Computed values

compound & symmetry & system & theory & remark & calculated VBM–CBM gap [eV] & lab value \\
\hline
Sn3Ge3As8 & R3 & - & DFT-HSE06 & doubtful: the step to a band edge, which was taken from another method's bands, may not hold here & 0.34 & - \\
LuScTa2O8 & Cm & -3% uniaxial strain along [100] & DFT-r2SCAN & - & 4.04 & - \\
2H-SnS2 & P-3m1 & -1.2% uniaxial strain along [1-100] & HSE06@PBE & - & 2.02 & unstrained SnS2 (P-3m1): band gap = 2.17 eV \\
MgCdF4 & Cmmm & +1.5% biaxial strain in the (010) plane & GLLB-SC & - & 7.64 & - \\
La2GeSiO7 & Cm & with the lattice vectors of In2GeSiO7 & DFT-PBEsol & - & 4.15 & - \\
Ga2AlP3 & P3m1 & -2% uniaxial strain along [0001] & PBE0@PBE & - & 2.71 & - \\
vanadium niobium oxide (VNbO4) & Cmmm & pressure: 4 GPa & DFT-PBE & - & 0.00 & - \\
InAlGa2As2Bi2 & Pm & - & WC & - & 0.00 & - \\
calcium zinc nitride (Ca2ZnN2) & I4/mmm & with the lattice vectors of Sr2ZnN2 & DFT-PBE & - & 0.82 & Ca2ZnN2 (I4/mmm): optical gap = 1.6 eV (roughly, an indirect gap, at 300 K, by diffuse reflectance, on a polycrystal) \\
InSn & Cmme & at 1.5 GPa & DFT-r2SCAN & - & 0.00 & InSn (phase not stated) at ambient pressure: band gap = 0 eV (a metal, no gap) \\
AlN (aluminum nitride) & - & isolated sheet & PBE0@PBE & - & 4.78 & - \\
Ga3TeSeS & - & isolated sheet, biaxially strained in plane by +1.5% & PBE0@PBE & - & 2.90 & - \\